According to r2SCAN, Sc2ZrPdPt2 in C2/c has a V/N of 19 Å³/atom.

According to PET-OMat-S (machine-learned potential), Pt₂SiGe₂ in Cm has a V/N of 19 Å³/atom.

According to Tersoff (force field), ordered Si₀.₅Ge₀.₅ in P3m1 (P = 1.5 GPa) has a V/N of 21 Å³/atom.

According to PBEsol, delta′-Ti₂N ((001) in-plane biaxial strain of +1%) has a V/N of 13 Å³/atom. When unstrained Ti2N (I41/amd) is measured, the volume is 12.58 Å³/atom (diffraction).

At the PBEsol level, BeHgMg2S4 in R3m shows a V/N of 21 Å³/atom.

At the PET-OMAD-S+D3(BJ) (machine-learned potential) level, HgSe in Pnma ((100) in-plane biaxial strain of -1.5%) (remark: doubtful: it relaxed to a cell whose proportions differ from the given one's by over 8%) shows a V/N of 25 Å³/atom. Experimentally, unstrained HgSe (F-43m) has a volume of 27.98 Å³/atom (diffraction).

According to PET-OMat-S (machine-learned potential), ScTiPt₂ in P4/mmm has a V/N of 17 Å³/atom.

At the vdW-DF3-opt1 level, NbAgGa₂ in P4/mmm shows a V/N of 16 Å³/atom.

According to r2SCAN+D3(BJ)-ATM, CaMg₂H₆ in P4/mmm ((110) in-plane biaxial strain of +0.8%) has a V/N of 12 Å³/atom.

According to rVV10, SbO₂At in Cmcm ((001) in-plane biaxial strain of -1%) has a V/N of 21 Å³/atom.

At the PBEsol level, Al₂In₂NAsSb₂ in Fmm2 shows a V/N of 24 Å³/atom.

According to r2SCAN, LiTaRuSi in F4̄3m has a V/N of 14 Å³/atom.

At the PET-OMAD-S (machine-learned potential) level, L12 PdCu₃ in Pm3̄m (P = 3 GPa) shows a V/N of 12 Å³/atom. Measurements on PdCu3 (Pm-3m) at ambient pressure find a volume of 12.56 Å³/atom (diffraction).

According to PET-OMAD-S+D3(BJ) (machine-learned potential), ZnSiP₂ in Cm has a V/N of 18 Å³/atom.

According to PET-OMat-S (machine-learned potential), Te in P3121 (+0.5% uniaxial strain along [0001]) has a V/N of 35 Å³/atom. When unstrained Te (P3121) is measured, the volume is 33.99 Å³/atom (diffraction).

At the LDA level, TlCu₂InCl₆ in R3̄ shows a V/N of 25 Å³/atom.

At the r2SCAN level, In₄NAs₃ in Amm2 shows a V/N of 25 Å³/atom.

At the PBEsol+D3(BJ) level, ordered Ga₀.₂₅Al₀.₇₅Sb in Amm2 shows a V/N of 28 Å³/atom.

According to GFN1-xTB (tight binding), chalcopyrite GaAlAs2 in I-42d has a V/N of 23 Å³/atom.

At the PET-OMat-S (machine-learned potential) level, Mo₂IrRh in Cmmm shows a V/N of 15 Å³/atom.

At the MS-PBEl level, ordered W₀.₅Mo₀.₅C in P6̄ shows a V/N of 11 Å³/atom.

According to SevenNet-l3i5 (machine-learned potential), SrCuIn₂Ge in I4mm has a V/N of 23 Å³/atom.

According to HSE06, ordered Ge₀.₇₅Si₀.₂₅ in R3m has a V/N of 22 Å³/atom.

At the MACE-MPA-0 (machine-learned potential) level, Cd₄SnTe₅ in R3̄m shows a V/N of 30 Å³/atom.